DFT results

Within PET-OMAD-S (machine-learned potential), rhombohedral ordered InAs<sub>0.4</sub>Sb<sub>0.6</sub> in No. 160 (at a pressure of 0.5 GPa) is found to have a volume per atom of 32 Å3/atom.
As measured, SrTiO3 (Pm-3m) has a volume of 11.85 Å³/atom (diffraction). cubic strontium titanate in No. 221 was studied in DFT-PBEsol, where its volume per atom equals 12 Å3/atom.
tetragonal RhPd in No. 123 was studied in AM05, where its volume per atom equals 14 Å3/atom.
tetragonal CoPtNi<sub>6</sub> in No. 123 was studied in DFT-PBEsol, where its volume per atom equals 11 Å3/atom.
Ba2BiNbO6 in P4/mmm was studied in r2SCAN+D3(BJ)-ATM, where its volume per atom equals 16 Å3/atom.
monoclinic LaYLu<sub>2</sub>O<sub>6</sub> in No. 6 (under uniaxial strain of -2% in the [100] direction) was studied in DFT-PBE, where its volume per atom equals 14 Å3/atom.
Within DFT (LDA), tetragonal ordered Cd<sub>0.5</sub>Hg<sub>0.5</sub>Se in No. 115 ((001) plane strained biaxially by -1.5%) is found to have a volume per atom of 28 Å3/atom.
Within PET-OMat-S (machine-learned potential), trigonal Mg<sub>4</sub>WSiO<sub>8</sub> in No. 156 is found to have a volume per atom of 12 Å3/atom.